compound	symmetry	expt.	functional	volume [Å³ per atom]
Rb3Ta2AsS11	Cc	volume = 25.67 Å³/atom (100 K, diffraction)	hybrid DFT (HSE06)	28.1
tetragonal CuFeSe2	P-42m, #111	CuFeSe2 (P-42c): volume = 21.12 Å³/atom (diffraction)	revPBE	22.6
monoclinic Na2CdGe2Se6	Cc, #9	volume = 27.11 Å³/atom (296 K, diffraction)	vdW-DF2	30.4
tetragonal Mo5Si3	-	volume = 14.17 Å³/atom (diffraction)	r2SCAN+D3	14.0
orthorhombic Ni2Si	Pnma, #62	volume = 10.92 Å³/atom (diffraction)	revPBE+D3	10.4
hexagonal Ce3Al	P63/mmc, #194	volume = 29.27 Å³/atom (diffraction)	r2SCANh	29.8
Magnéli phase Ti4O7	-	volume = 10.57 Å³/atom (diffraction)	MACE-MPA-0 (a learned potential that was trained on PBE), at its own relaxed structure and not DFT's	10.8
ZnCr2O4	Fd-3m	volume = 10.32 Å³/atom (298 K, diffraction)	DFT (LDA)	9.7
bunsenite (NiO)	-	volume = 9.11 Å³/atom (diffraction)	BEEF-vdW	9.4
half-Heusler HfNiSn	-	volume = 18.76 Å³/atom (diffraction)	r2SCAN+D3	18.5
orthorhombic Cs2AgF4	Cmce, #64	Cs2AgF4 (I4/mmm): volume = 21.27 Å³/atom (diffraction)	AM05	21.8
klockmannite CuSe	-	volume = 19.31 Å³/atom (diffraction)	revPBE+D3	19.2